Computed values

Calculations on tetragonal W2Fe6SiGe3 (space group No. 107) (-1.2% (001) biaxial strain) with PET-OMAD-S (machine-learned potential) yield an average volume per atom of 11.5 A^3/atom.
With MACE-MPA-0 (machine-learned potential), we obtain for orthorhombic Pt3PbSb2 (space group No. 63) (remark: without LO-TO splitting) a highest phonon wavenumber at q = 0 (without LO–TO splitting) of 170 cm^-1.
Calculations on Ca3Cu3Ga6Sn2Si (space group C2) (at 3 GPa) with PBEsol yield a near-Fermi-level density of states (DOS, window half-width ≈ 0.4 eV) of 0.230 states/eV per atom.
Calculations on 3R-MoSe2 (+2% strain along [0001], no Poisson relaxation) with HLE17 yield a harmonic average of the effective mass of holes over crystal directions of 1.206 m₀. As measured, MoSe2 (phase not stated) has a hole mass of 0.75 m_e (monolayer, spin-resolved, heavier of two spin-split valence bands).
With WC, we obtain for SmSnO (space group P4/nmm) a magnetization M of 1.76 μB/atom.
Calculations on tetragonal Zn2CrS4 (space group No. 121) with r2SCAN+rVV10 yield a theoretical density of 3.403 g/cm3, an average nearest-neighbor distance of 2.241 Å, an a-axis lattice constant of 5.638 Å, a lattice parameter c of 9.546 Å and a mean distance between the zinc site and the 4 closest atoms of 2.348 Å.
Calculations on Ba2CaMgCd2Bi2As2 (space group Cm) with PBEsol (remark: doubtful: the gap is so narrow that the bands may be crossed or inverted) yield a computed E_gap of 0.05 eV.
Calculations on orthorhombic IrCo2PtSi4 (space group No. 47) (lattice fixed to that of IrCo2NiSi4) with MVS yield a near-Fermi-level density of states (DOS, window half-width ≈ 0.2 eV) of 0.341 states/eV per atom, a near-EF spin polarization of 4.15 % and a maximum site-projected spin moment of 0.756 Bohr magnetons.
Calculations on monoclinic Ru3CoCu6Al2 (space group No. 8) with HSE06 yield a computed E_gap of 0.00 eV.
Calculations on TiTaFeCo (space group F-43m) (-1% biaxial strain in the (001) plane) with mBEEF yield a magnetization M of 0.47 μB/atom.
With HSE06, we obtain for trigonal Sn2SiSSe5 (space group No. 156) a computed E_gap of 0.83 eV.
With HSE06, we obtain for rhombohedral SrAuS2 (space group No. 166) a computed E_gap of 0.00 eV.
Calculations on orthorhombic WGeO4 (space group No. 52) (-2% (001) biaxial strain) with r2SCAN yield a computed lowest direct bandgap of 1.276 eV.
With HSE06+D3, we obtain for monoclinic C2H8FN4O4P (space group No. 9) (ε_[001] = -1.6%, uniaxial) an a-axis lattice constant of 6.570 Å, a b of 6.996 Å, a lattice parameter c of 16.05 Å, a theoretical density of 1.835 g/cm3, an average nearest-neighbor distance of 1.151 Å and a minimum distance from P to its nearest neighbors of 1.482 Å. As measured, C2H8FN4O4P (Cc) has a = 6.657, b = 6.995, c = 16.288 Å (single crystal, 119.8 K, single-crystal X-ray diffraction, on the paper's own axes).
Calculations on orthorhombic Au2GeSe3 (space group No. 36) (+1.5% (100) biaxial strain) with r2SCAN+D3(BJ) yield a harmonic average of the effective mass of holes over crystal directions of 0.782 m₀, a strain energy per atom of 1.573 meV per atom and a mean in-plane stress (negative in compression) of 0.688 GPa.
With PBEsol, we obtain for monoclinic Co2NiCu (space group No. 11) (ε_[100] = -1.5%, uniaxial) a maximum first-shell bond length around cobalt of 2.498 Å and an average strain perpendicular to the loading direction of 0.485 %.
Calculations on monoclinic CsTlIn2ICl3 (space group No. 6) (lattice fixed to that of RbTlIn2ICl3) with HSE06 yield a computed E_gap of 2.76 eV.
With r2SCAN, we obtain for Cs2KYBr6 (space group Fm-3m) (+2.4% biaxial strain in the (001) plane) an average volume per atom of 42.5 A^3/atom.
With WC, we obtain for inverse Heusler Fe2CoGe (-2% (110) biaxial strain) a near-Fermi-level density of states (DOS, window half-width ≈ 0.2 eV) of 0.438 states/eV per atom, a mean Fermi velocity ⟨vF⟩ of 3.977 10⁵ m/s, a near-EF spin polarization of 37.72 % and a maximum site-projected spin moment of 2.602 Bohr magnetons.
With TPSS, we obtain for Sr2ZnF6 (space group I4/mmm) (remark: doubtful: it includes the strain energy of another functional's geometry) a formation enthalpy of -3.30 eV atom⁻¹.
Calculations on monoclinic C6H9N3S2 (space group No. 4) (+1.5% (001) biaxial strain) with DD-r2SCANH yield a computed lowest direct bandgap of 4.210 eV.
With HSE06, we obtain for monoclinic MgCu2SiS2TeSe (space group No. 8) (ordered, space group Cm, 67% unlike pairs) a computed E_gap of 2.00 eV.
With HSE12+SOC, we obtain for cubic IrO2 (space group No. 205) an average volume per atom of 9.5 A^3/atom. As measured, IrO2 (P42/mnm) has a volume of 10.68 Å³/atom (diffraction).
Calculations on monoclinic CsTlIn2Cl4 (space group No. 10) (lattice fixed to that of RbTlIn2Cl4) with r2SCAN yield a bulk modulus K of 25 GPa.